Computed values

Ag9Zn in P4/m was studied in SevenNet-0 (machine-learned potential), where its C44 equals 18.58 GPa, its Poisson's ratio νH in the Hill approximation equals 0.424, its polycrystalline longitudinal sound velocity equals 3.322 km/s, its polycrystalline transverse sound velocity equals 1.207 km/s and its Debye temperature from elastic constants equals 156.4 K. Within DFT-HSE06, CdAl4Sb4Se in R3m is found to have a calculated minimum direct band gap of 1.521 eV and a directionally averaged hole effective mass (harmonic mean) of 0.231 m_e. Within DFT-PBEsol, RuO2 in Pa-3 is found to have an atomic volume of 9.3 Å^3/atom. In the lab, RuO2 (P42/mnm) shows a volume of 10.46 Å³/atom (diffraction). Within MACE-MPA-0+D3(BJ) (machine-learned potential), ordered GaTe0.5Se0.5 in P-6m2, no. 187 is found to have a Voigt–Reuss–Hill shear modulus of 19.01 GPa, an E_Hill of 47.23 GPa, a C11 of 72.26 GPa, a C12 of 23.07 GPa, a C13 of 12.99 GPa and a C33 of 43.63 GPa. Within DFT-PBEsol, O3-sodium cobalt oxide is found to have a lowest zone-center optical phonon frequency (negative if imaginary) of 197.8 cm^-1. Within DFT-HSE06, cupric molybdate (CuMoO4) in C2/c, no. 15 (remark: doubtful: it includes the strain energy of another functional's geometry) is found to have an E_f of -1.42 eV per atom. Experimentally, CuMoO4 (P-1) has a formation enthalpy of -225 kcal/mol (298 K). Within PET-OMat-S (machine-learned potential), Zr2SnP in P63/mmc, no. 194 is found to have a C44 of 82.61 GPa, a Poisson's ratio νH in the Hill approximation of 0.323, a polycrystalline longitudinal sound velocity of 4.949 km/s, a polycrystalline transverse sound velocity of 2.529 km/s and a Debye temperature from elastic constants of 304.5 K. K2MgC2O6 in R-3m, no. 166 was studied in HSE06@PBE, where its calculated electronic band gap equals 6.24 eV.